DFT results

Fe7 Pt1 in Cmmm, #65, +2% biaxial strain in the (010) plane by WC → mean density of states in a window of roughly ±0.2 eV centred on EF 0.949 states/eV per atom, spin polarization P close to the Fermi level 0.46 %, maximum atom-resolved spin moment 2.715 μB
C6 Nb2 Ta3 W1 in P3m1, #156 by LDA → mean density of states in a window of roughly ±0.4 eV centred on EF 0.376 states/eV per atom
Ta3O8 in Pmma, +1.5% uniaxial strain along [010], other dimensions held by HSE06 → calculated band gap 0.0 eV
B2 Mg1 Se4 in I4/m, #87 by HSE06 → V/N 21 Å^3/atom
C4H4N8 in P2_1/c, #14, at 4 GPa by rVV10 (remark: doubtful) → mh* (harmonic average over directions) 2.223 m0
Cu1 Ge2 Zr1 in P4/nmm, #129 by PBEsol → V/N 16 Å^3/atom
Al3 Ca2 Mg1 Ni4 in P-4m2, #115 by r2SCAN → mean density of states in a window of roughly ±0.2 eV centred on EF 0.550 states/eV per atom
Hf1 S1 Se7 Sn3 in Cm, #8 by HSE06 → calculated direct band gap 0.988 eV
Cd2 La1 Rh1 in Cmcm, #63, +3% uniaxial strain along [010], other dimensions held by PBEsol → mean density of states in a window of roughly ±0.2 eV centred on EF 0.567 states/eV per atom, strain energy 8.277 meV/atom, σ (uniaxial, tension positive) 3.997 GPa
Co8 Mo1 Ti2 W1 in P3m1, #156, +5.4% shear strain between [0001] and [1-100] by SevenNet-0 (machine-learned potential) → strain energy 2.288 meV/atom, shear stress 1.216 GPa
Se1 Y1 in F-43m, #216 by BLYP → V/N 34 Å^3/atom; vs experimental value: Se1 Y1 (Fm-3m): volume 23.19 Å³/atom (diffraction)
NiS2 in Pnnm by r2SCAN → lattice parameter along the a axis 4.575 Å, unit-cell edge length b 5.571 Å, c-axis length 3.506 Å, ρ_calc 4.564 g cm⁻³, ⟨dNN⟩ 2.150 Å; vs experimental value: NiS2 (Pa-3): density 4.435 g/cm³ (300 K)